Simulation summary

InTe (indium monotelluride) (P6_3/mmc) by GW (G0W0@PBEsol) (remark: doubtful: the step to a band edge, which was taken from another method's bands, may not hold here) => theoretical lowest direct bandgap 0.801 eV; vs experiment: InTe (P63/mmc): band gap 2.1 eV (film, 1 layer, scanning tunnelling spectroscopy)
rock-salt lutetium monoselenide (Fm-3m) by PET-OMAD-S (machine-learned potential) => ΔH_f -1.49 eV/atom
Ni2Si3Ti2Zr (Pm) by LDA (remark: doubtful: it includes the strain energy of another functional's geometry) => ΔH_f -0.54 eV/atom
AgTaO3 (silver tantalate) (R-3c), under uniaxial strain of +1.5% in the [0001] direction by GGA-PBEsol => theoretical energy gap 1.68 eV
O7ScSi2Y (C2), (001) plane strained biaxially by +2% by GGA-PBE => theoretical energy gap 4.47 eV
NbSi4W (Amm2), (010) plane strained biaxially by +0.75% by PET-OMat-S (machine-learned potential) => volume per atom 14.6 Å³/atom
delafossite AgTaN2 (R-3m) by GGA-PBEsol => m_e* 0.33 m_0
Pb2Zn2SSe3 (Pm) by PET-OMat-S (machine-learned potential) (remark: without LO-TO splitting) => highest optical phonon frequency at Γ 245 cm-1
ZrSiO4 (zirconium silicate) (F-43m) by GGA-PBE => theoretical energy gap 4.96 eV; vs experiment: ZrSiO4 (amorphous): band gap 6.0 eV
MoN4Nb2Ti (P3m1), (11-20) plane strained biaxially by +0.5% by GGA-PBE => volume per atom 10.5 Å³/atom
MoB (molybdenum monoboride) (I4_1/amd) by r²SCAN => volume per atom 10.3 Å³/atom; vs experiment: volume 10.23 Å³/atom (diffraction)
NaZnSb (sodium zinc antimonide) (P4/nmm) by LDA (VWN) => density of states N(E) averaged over approximately E_F ± 0.2 eV 0.117 states/eV per atom
Au4O4V (I-42m) by GGA-PBEsol => density of states N(E) averaged over approximately E_F ± 0.2 eV 0.354 states/eV per atom
GeSc2Se2Te2 (I-4m2), (001) plane strained biaxially by +1.6% by HSE (remark: doubtful: the step to a band edge, which was taken from another method's bands, may not hold here) => theoretical lowest direct bandgap 0.994 eV
β-gallium(III) selenide (Cc) by PBE0@PBE => theoretical energy gap 2.50 eV; vs experiment: band gap 2.28 eV (optical absorption edge)
WSe2 (tungsten diselenide), atomically thin sheet by GGA-PBEsol => ΔH_f -0.47 eV/atom
Cs2GeI6Pb (Fm-3m), (001) plane strained biaxially by +1% by HSE06@PBE => theoretical lowest direct bandgap 1.213 eV
MnPS3 (C2/m) by HSE => theoretical energy gap 2.76 eV; vs experiment: optical gap 3.0 eV (monoclinic)
L12 MnPt3 (Pm-3m) by GGA-PBEsol => density of states N(E) averaged over approximately E_F ± 0.2 eV 0.817 states/eV per atom, average electron speed at the Fermi level 3.917 10⁵ m/s, DOS spin polarization near E_F 23.87 %, maximum local spin moment 3.792 μ_B; vs experiment: ordered moment 3.72 μB (for Mn, Mn site, incompletely ordered alloy, polarized neutron diffraction)
MnS (manganese sulfide) (P6_3/mmc), pressurized to 10 GPa by GGA-PBE => magnetic moment 0.00 μ_B/atom
BaBi2Mg2 (P-3m1), under uniaxial strain of -1.2% in the [0001] direction by GW (G0W0@LDA) => theoretical lowest direct bandgap 1.191 eV
TlBiS2 (thallium bismuth sulfide) (R-3m), pressurized to 2 GPa by PBE0@PBE => theoretical lowest direct bandgap 1.197 eV; vs experiment: TlBiS2 (R-3m) at ambient pressure: band gap 0.4 eV
HfZr2N3 (Cm), +2.4% uniaxial strain along [001] by GGA-PBEsol => density of states N(E) averaged over approximately E_F ± 0.4 eV 0.259 states/eV per atom, strain energy 6.970 meV per atom, uniaxial normal stress (compression negative) 7.892 GPa
ordered In0.5Ga0.25Al0.25N (P3m1), ordering with P3m1 symmetry, 10% of pairs unlike by GGA-PBE => density 5.841 g/cm^3, mean NN distance 2.009 Å, a 3.372 Å, unit-cell edge length c 22.07 Å
tetragonal perovskite lead titanate, under uniaxial strain of -0.75% in the [001] direction by SevenNet-0 (machine-learned potential) => strain energy 0.057 meV per atom, uniaxial normal stress (compression negative) -0.167 GPa
ordered Mg0.5Cd0.5ClBr (Cm) by HSE06@PBE => theoretical energy gap 4.48 eV
CrN (chromium nitride) (I4/mmm), under uniaxial strain of -2.4% in the [110] direction by revPBE => density of states N(E) averaged over approximately E_F ± 0.4 eV 0.490 states/eV per atom, maximum local spin moment 2.397 μ_B; vs experiment: unstrained CrN (orthorhombic antiferromagnetic, Pnma): ordered moment 2.36 μB (for Cr, neutron diffraction)
L21 AlCo2V by MACE-MPA-0 (machine-learned potential) => polycrystalline longitudinal sound velocity 6.225 km/s, transverse wave speed c_T in a polycrystalline solid 2.697 km/s, θ_D^el 397.7 K
AsBrMo (R3m), pressurized to 2 GPa by PET-MAD-S 1.6+D3(BJ) (machine-learned potential) => volume per atom 19.8 Å³/atom
cubic barium titanate (Pm-3m) by GLLB-SC => theoretical lowest direct bandgap 3.700 eV; vs experiment: band gap 3.41 eV (thermal gap from high-temperature equilibrium conductivity (above 600 C), conductivity minimum vs PO2)
LaNi2Sn2 (I4/mmm), pressurized to 2 GPa by r²SCAN => a 4.439 Å, unit-cell edge length c 10.36 Å, density 8.030 g/cm^3, mean NN distance 2.682 Å, shortest Sn nearest-neighbour distance 2.500 Å, longest Sn bond length in the first coordination shell 2.500 Å; vs experiment: LaNi2Sn2 (CeAl2Ga2 type, I4/mmm) at ambient pressure: a = 4.461, c = 10.19 Å
CdO7Si2Sn (C2) by PBE0 => theoretical lowest direct bandgap 5.344 eV